Calculated properties

1. InBr (space group Cmcm): r2SCAN+D4 a 4.548 angstrom, b 12.289 angstrom, cell parameter along the c axis 4.539 angstrom [experiment: a = 4.46, b = 12.39, c = 4.73 Å (diffraction, on the paper's own axes)]
2. tetragonal barium acetylide: vdW-DF-cx a 4.319 angstrom, cell parameter along the c axis 7.193 angstrom [experiment: a = 4.39, c = 7.04 Å (tetragonal CaC2 type)]
3. monoclinic K2Mo3O10 (potassium trimolybdate) (space group C2/c): B3LYP a 14.357 angstrom, b 8.684 angstrom, cell parameter along the c axis 8.691 angstrom, lattice parameter β 98.25 °
4. calcite-type vanadium borate (space group R-3c): PBE+D3 a 4.619 angstrom, cell parameter along the c axis 14.503 angstrom [experiment: a = 4.573, c = 14.32 Å (diffraction)]